{"compound": "PdTe2 (palladium ditelluride)", "space_group": "Pbca, No. 61", "experimental value": "PdTe2 (C6, P-3m1): band gap 0 eV (a metal, no gap)", "method": "HSE06 hybrid DFT", "remark": "doubtful: the step to a band edge, which was taken from another method's bands, may not hold here", "theoretical E_g [eV]": 0.00}
{"compound": "ordered Ga0.75Al0.25N", "space_group": "P-43m, No. 215", "system": "+1% uniaxial strain along [111]", "experimental value": "Ga0.75Al0.25N (alloy, P63mc): band gap 3.95 eV (film, 106 nm, 300 K, spectroscopic ellipsometry)", "method": "GW (G0W0 from PBEsol)", "theoretical minimum direct band gap [eV]": 3.588}